{"compound": "NaGaSiO4", "space_group": "I212121", "system": "at 3 GPa", "method": "PBEsol", "volume [Å3/atom]": 11.2}
{"compound": "In2ZnAgPt4", "space_group": "P4/mmm, No. 123", "method": "PET-OMat-S (machine-learned potential)", "elastic constant C44 [GPa]": 54.72}
{"compound": "antifluorite Li2O", "system": "-1% equibiaxial strain in (111)", "method": "GW (G₀W₀@PBE)", "calculated band gap [eV]": 7.36, "lab value": "unstrained Li2O (Fm-3m): band gap = 8.0 eV"}
{"compound": "zinc-blende CuBr", "system": "+3% equibiaxial strain in (001)", "method": "PBEsol", "wavenumber of the lowest-lying optical phonon at the Brillouin zone centre (negative if imaginary) [1/cm]": 129.7}
{"compound": "hexagonal perovskite WCr2Ba3O9", "method": "r²SCAN", "net spin moment [μ_B/atom]": 0.00}
{"compound": "Ti2W2Si3Ge", "space_group": "Pmm2, No. 25", "method": "PET-OMAD-S (machine-learned potential)", "formation enthalpy [eV atom⁻¹]": -0.33}
{"compound": "RbLaRu2O6", "space_group": "P4/mmm", "method": "PBE", "formation enthalpy [eV atom⁻¹]": -1.66}
{"compound": "RuCuAl4", "space_group": "Cmmm", "system": "-1% biaxial strain in the (100) plane", "method": "optB88-vdW", "volume [Å3/atom]": 14.2}